zinc-blende Ge0.5Si0.5 in F-43m by the RPA on formation and cohesion (on r2SCAN's orbitals) => cohesive energy in the random-phase approximation 4.16 eV per atom, compound formation energy from RPA total energies 0.003 eV per atom
Cr5SiB2 in I4/mcm by r²SCAN => magnetization M 0.00 μ_B/atom
double perovskite WZnBa2O6 by AFQMC on cohesion (against r2SCAN) => AFQMC correction to E_coh 0.00 eV per atom
In2Ca3As4 in Pnnm by r2SCAN+rVV10 => density 4.70 g/cc, energy relative to the most stable decomposition products -16 meV atom⁻¹, E_coh per atom 3.73 eV per atom; vs experiment: In2Ca3As4 (orthorhombic): density 4.69 g/cm³ (calculated from X-ray cell)
Fe2Sr3O5 in Immm by r²SCAN => V/N 14.4 Å³/atom
VMg4O5 in I4/m by r2SCAN+DMFT on the frontier bands at 600 K, paramagnetic => PM-phase gap of the frontier-band model within DMFT 6.3 eV, frontier-band DMFT long-time local moment 3 μ_B
Hf2Zr6Pd3Ag in P4/mmm by r²SCAN => heat of formation -0.40 eV per atom
VScO3 in Pnma by HSE => HSE06 Young's modulus 207 GPa, modulus of rigidity 77.8 GPa, HSE06 bulk modulus 207 GPa, ν_poly 0.333
Ca5P8 in C2/m by diffusion Monte Carlo on cohesion (with LDA's fixed nodes, against r2SCAN+rVV10) => DMC correction to the cohesive energy -0.35 eV per atom
La3CoSi2 in Pnma by r²SCAN (remark: the magnetic order is undecided) => magnetization M 0.00 μ_B/atom
IrInO4 in P2_1/c by r²SCAN => V/N 11.8 Å³/atom
B1 ZnO by HSE => calculated smallest direct gap 3.96 eV; vs experiment: ZnO (wurtzite, P63mc): band gap 3.2 eV
Cd2Ge2As3P in C2, (20-1) surface by r²SCAN => surface energy per unit area 0.69 J/m^2
chalcopyrite GaCuTe2, non-spin-polarized by r2SCAN+rVV10 => calculated Eg 0.79 eV; vs experiment: GaCuTe2 (I-42d): band gap 1.24 eV (at about 300 K)
Ir2NiSe4 in C2/m by r²SCAN => heat of formation -0.27 eV per atom
Mo2CaO4 in Fd-3m, u: 3.5, double counting: following, bands: pbesol, kelvin: 600 by PBEsol+DMFT at 600 K with U = 3.5 eV, paramagnetic => Eg (DMFT, paramagnetic) 1.48 eV, maximum persistent local moment μ_loc (one Cartesian component, paramagnetic DMFT) 2.71 μ_B, largest instantaneous local magnetic moment along one axis from DMFT 2.89 μ_B
RuSr3NaO6 in R-3c by r²SCAN => heat of formation -2.43 eV per atom
Sn3Pd12Fe in P4/mmm, (113) slab by r²SCAN => surface energy per unit area 1.40 J/m^2
Ti2ScN3 in Immm, (103) slab by r²SCAN => electron work function 2.46 eV
NbMnSi in P-62m by PBEsol+DMFT at 600 K with a fixed double counting => magnetic-ion PDOS normalized to the total DOS at the poorer DMFT gap edge (0 when the gap is absent or determined by a wide band) 0.00 %
SnHgTl2Se4 in I-42m, (110) slab by r²SCAN => surface energy per unit area 0.16 J/m^2
CON6 in Pnma, (102) slab by r2SCAN+rVV10 => surface energy per unit area 0.15 J/m^2
V2NaO4 in Pmmn by r2SCAN+U => modulus of rigidity 43 GPa, Young's modulus (Y) 109 GPa
FeSbO4 in I4_1md by r2SCAN+U => largest local moment 4.00 μ_B, magnetisation μ0M 0.00 T, energy change from FM to the most stable non-FM ordering -102 meV per magnetic atom
InRbTe2 in I4/mcm by r2SCAN+rVV10 => modulus of rigidity 13 GPa, Young's modulus (Y) 33 GPa
GaMn5 in Cmmm by r²SCAN => density 6.49 g/cc, energy relative to the most stable decomposition products 10 meV atom⁻¹, E_coh per atom 3.26 eV per atom, D(EF) 0.51 per eV per atom
InCdAgPo3 in Cm by r2SCAN+rVV10 (remark: with spin-orbit coupling) => energy relative to the most stable decomposition products 62 meV atom⁻¹
CuGaSnS4 in I-4 by the RPA on formation and cohesion (on r2SCAN's orbitals) (remark: from white Sn) => compound formation energy from RPA total energies -0.63 eV per atom
hexagonal Co3N by r²SCAN => energy of the lowest non-altermagnetic order relative to the lowest altermagnetic order -33.8 meV per magnetic atom
WV7 in R-3m, double counting: fixed, bands: pbesol, kelvin: 600 by PBEsol+DMFT at 600 K with a fixed double counting, paramagnetic => Eg (DMFT, paramagnetic) 0.0 eV, m*/m_band (DMFT) 1.28, γ per formula unit (DMFT) 38.9 mJ/(mol K²), maximum persistent local moment μ_loc (one Cartesian component, paramagnetic DMFT) 0.31 μ_B, largest instantaneous local magnetic moment along one axis from DMFT 1.90 μ_B
Co2CaGe2 in I4/mmm by r²SCAN => modulus of rigidity 68 GPa, Young's modulus (Y) 162 GPa
La3SbN2 in Pmmn by derived from G0W0@HSE06 => one-shot GW bandgap correction ΔEg on top of HSE06 0.15 eV